YTlS2 in R-3m by HSE06 -> calculated band gap 2.05 eV
CeRb2O3 in C2/m by r2SCAN -> volume 19.2 Å³/atom
Ba4GeP4 in P-43n by r2SCAN -> formation energy -1.14 eV/atom
Ba3Sr3Bi2N2 in P63/mmc, (10-10) surface by r²SCAN+rVV10 (remark: may be polar) -> surface energy 0.75 J/m2
CrGaMgO4 in Imma by HSE06 -> calculated band gap 4.92 eV
MnOs in Pm-3m by r2SCAN -> volume 13.4 Å³/atom
(10-11) KTiO4H3 surface in R-3 by r2SCAN -> surface energy 0.26 J/m2
WB6O12 in R-3 by r2SCAN -> volume 13.2 Å³/atom
AlScLu2O6 in P2_1/c by r²SCAN0 -> formation energy -3.77 eV/atom
BiSnZnSb in R3m by r²SCAN+rVV10 -> bulk modulus 45 GPa
Ba3CaS4 in Cmmm by HSE06 -> calculated least direct gap 3.07 eV, calculated band gap with spin-orbit coupling 2.97 eV
Ti4Bi2O11 in C2/c by r2SCAN -> volume 12.3 Å³/atom; vs expt.: volume 12.19 Å³/atom (diffraction)
Cu7S4 in P-43m by r2SCAN -> net magnetic moment 0.00 μB/atom
Y2CICl in P321 by r²SCAN+rVV10 -> net magnetic moment 0.00 μB/atom
PdMgBa in P4/nmm by r2SCAN -> formation energy -0.49 eV/atom
Zr4O in R-3 by r2SCAN -> bulk modulus 127 GPa
(103) BeNiW surface in Imma, NM calculation by r2SCAN -> work function 4.59 eV
AcTeF in P63/mmc by r2SCAN -> volume 26.6 Å³/atom
Sc2Ba3O5Cl2 in I4/mmm by HSE06 -> formation energy -3.20 eV/atom
AuScGe in P6_3mc by r2SCAN -> mean surface energy of the equilibrium shape 1.33 J/m², share of the equilibrium shape on its main form of face 40 %, flatness of the equilibrium shape 1.12, elongation of the equilibrium shape 1, sphericity of the equilibrium shape 0.97, formation energy of a 5 nm particle -0.594 eV per atom
BiRhS in P21/c by r2SCAN -> volume 21.0 Å³/atom
BaInGeF in P4/nmm, (102) surface by r²SCAN+rVV10 -> surface energy 0.61 J/m2
VO2F in Cc by r2SCAN -> density 3.47 g/cm³, energy above competing phases 3 meV/atom, cohesive energy 5.45 eV/atom
PdH2TeO6 in P1 by r²SCAN+rVV10 -> formation energy -0.84 eV/atom